CsClF2 [P63/mmc]; HSE06; volume per atom: 30.8 Å³ per atom
Pb3Au2Zn2P4 [P-3m1]; PET-OMat-S (machine-learned potential); volume per atom: 22.2 Å³ per atom
Co2PtNiSi2 [P-4m2]; PBEsol; volume per atom: 12.7 Å³ per atom
Ni5Cu7 [P3m1], (0001) in-plane biaxial strain of +2.4%; MEAM (force field); volume per atom: 11.8 Å³ per atom
wolframite-type gallium orthotantalate, (010) in-plane biaxial strain of +2%; r2SCAN; volume per atom: 10.8 Å³ per atom
CaFeNiSi2 [I-4m2]; MACE-MPA-0 (machine-learned potential); volume per atom: 15.4 Å³ per atom
PbSn4O9 [C2]; SG4; volume per atom: 15.6 Å³ per atom
CrVO4-type indium orthovanadate; LDA; volume per atom: 13.1 Å³ per atom [observed: volume = 13.53 Å³/atom (diffraction)]
Cu4Zn5 [I4/mmm]; PET-OMat-S (machine-learned potential) (remark: doubtful: it relaxed to a cell whose proportions differ from the given one's by over 8%); volume per atom: 13.2 Å³ per atom
ordered AlP0.5Sb0.5 [Fdd2], I-42d ordered phase; HSE06; volume per atom: 24.4 Å³ per atom
PdAl2 [Fm-3m]; LDA; volume per atom: 16.7 Å³ per atom
ordered La2Ru2Al0.5Ga0.5 [C2]; PBEsol; volume per atom: 21.2 Å³ per atom